Computed values

LTO La<sub>2</sub>NiO<sub>4</sub> was studied in r2SCAN+U, where its volume per atom equals 13.7 Å^3/atom. In experiments on La2NiO4 (Cmce), the volume is 13.47 Å³/atom (diffraction).

Within r2SCAN, K<sub>4</sub>SnSe<sub>4</sub> (Pnma, #62) is found to have a net magnetization of 0.00 μ_B/atom.

Within the study of doping limits (r2SCAN+rVV10, against HSE06's band edges), CdZn<sub>2</sub>Sn<sub>3</sub>N<sub>6</sub> (C222, #21) is found to have a p-type pinning energy relative to the VBM of 1.44 eV and an n-type dopability limit below the conduction-band minimum (CBM) of -1.63 eV.

LiCu6O8 (Fm-3m) was studied in r2SCAN, where its B<sub>0</sub> equals 141 GPa.

Within r2SCAN+rVV10, LiInSiTeSe<sub>3</sub> (P1, #1) is found to have a net magnetization of 0.00 μ_B/atom.

Within r2SCAN, barium antimonate (P-31m, #162) is found to have an E<sub>f</sub> of -2.08 eV/atom.

CsPtIr<sub>2</sub>Te<sub>6</sub> (P-31m, #162) was studied in r2SCAN+rVV10, where its E<sub>f</sub> equals -0.46 eV/atom.

Within r2SCAN, RbKTa<sub>2</sub>O<sub>6</sub> (Fm-3m, #225) is found to have a shear modulus μ of 137 GPa and an elastic modulus of 337 GPa.

NbSi2 (Ccce) was studied in PBEsol, where its net magnetization equals 0.00 μ_B/atom.

Within RPA on RPBE's orbitals, for r2SCAN+rVV10's lowest face, NaTaN2 (R-3m) is found to have a RPA surface energy of 0.99 J m⁻².

Within r2SCAN+rVV10, the Sr<sub>2</sub>CdS<sub>3</sub> (201) surface (P2/m, #10) is found to have a surface energy per unit area of 0.48 J m⁻².

Within r2SCAN, tantalum nitride (P6<sub>3</sub>/mmc, #194) is found to have a B<sub>0</sub> of 360 GPa. In the lab, TaN (P-6m2) shows a bulk modulus of 369 GPa (powder, synchrotron XRD in a diamond anvil cell to 41 GPa).

Sc12Co2OsSnSi2 (Immm) was studied in r2SCAN, where its shear modulus μ equals 49 GPa and its elastic modulus equals 123 GPa.

Ni<sub>2</sub>Ga<sub>2</sub>Ge (P-3m1, #164) was studied in r2SCAN, where its volume per atom equals 13.7 Å^3/atom.

Ca5ZnO6 (C2/m) was studied in r2SCAN, where its E<sub>f</sub> equals -2.90 eV/atom.

Within r2SCAN+rVV10, the HfZn<sub>4</sub>P<sub>4</sub> (0001) surface (P-3m1, #164) is found to have an electron work function of 4.55 eV.

Within r2SCAN+rVV10, Sc<sub>3</sub>AsS<sub>3</sub> (Pm-3m, #221) is found to have an E<sub>f</sub> of -1.90 eV/atom.

InSnO<sub>2</sub> (R-3m, #166) was studied in r2SCAN, where its B<sub>0</sub> equals 121 GPa.

Within r2SCAN, interstitial H in LuScPd (Pnma, #62) is found to have a binding energy of a single interstitial H atom of 0.68 eV, a change in cell volume induced by one extra hydrogen atom of 1.1 Å3 and a total magnetic moment of the cell with one extra H atom relative to the pristine cell of 0.00 μB.

Within r2SCAN, the thorium pyrophosphate (101) surface (P2<sub>1</sub>, #4) is found to have a surface energy per unit area of 0.65 J m⁻².

the Ti<sub>2</sub>TaB<sub>6</sub> (01-12) surface (R-3m, #166) was studied in r2SCAN, where its surface energy per unit area equals 2.67 J m⁻².

Within the study of a defect (r2SCAN+rVV10, against HSE06's band edges), Sn at the Sb position in β-antimony tribromide is found to have an E<sub>form</sub> (mid-gap Fermi level, growth conditions favoring the defect) of 0.60 eV.

Within r2SCAN+rVV10, Y<sub>2</sub>HfS<sub>5</sub> (Pnma, #62) is found to have a shear modulus μ of 52 GPa and an elastic modulus of 131 GPa.

Within r2SCAN, La<sub>3</sub>GdW<sub>6</sub>O<sub>23</sub>S (P1, #1) is found to have an E<sub>f</sub> of -2.77 eV/atom.

the Ti<sub>5</sub>Fe<sub>2</sub>Ru<sub>8</sub>Sn<sub>2</sub>Si<sub>3</sub> (11-23) surface (R-3m, #166) was studied in r2SCAN+rVV10, where its surface energy per unit area equals 2.74 J m⁻².

Within r2SCAN, TlHf2S4 (Pnma) is found to have a shear modulus μ of 37 GPa and an elastic modulus of 95 GPa.

Sr<sub>2</sub>ThIr<sub>8</sub>PbGe<sub>6</sub>Si<sub>2</sub> (P4mm, #99) was studied in r2SCAN, where its shear modulus μ equals 75 GPa and its elastic modulus equals 186 GPa.

Sc2TiN3 (P-3m1) was studied in r2SCAN, where its theoretical density equals 4.68 g/cm^3, its formation energy with respect to competing phases equals 1 meV/atom, its E<sub>coh</sub> per atom equals 6.62 eV/atom and its Fermi-level density of states equals 0.22 per eV per atom.

the LiCu<sub>3</sub> (0001) surface (P6<sub>3</sub>/mmc, #194) was studied in r2SCAN, where its O adsorption energy (r2SCAN) equals 0.08 eV, its r2SCAN E<sub>ad</sub>(CO) equals -1.02 eV and its atomic oxygen adsorption energy minus CO adsorption energy from the r²SCAN meta-GGA equals 1.11 eV.

Cu16Mg8GeSi8Se23S8 (Cm) was studied in r2SCANh (remark: the magnetic order is undecided), where its net magnetization equals 0.03 μ_B/atom.

Within r2SCAN+rVV10, Li2MgSnSe4 (Pc) is found to have an E<sub>f</sub> of -1.09 eV/atom.

Within r2SCAN, HfGe (Pnma, #62) is found to have a resistivity–MFP product of 41.4 10⁻¹⁶ Ω m², a ρ<sub>0λ</sub> along the optimal transport axis of 38.4 10⁻¹⁶ Ω m², a resistivity times electron mean free path along the axis where the product is largest of 45.5 10⁻¹⁶ Ω m² and a current spin polarization P (majority minus minority) of 0.00 %.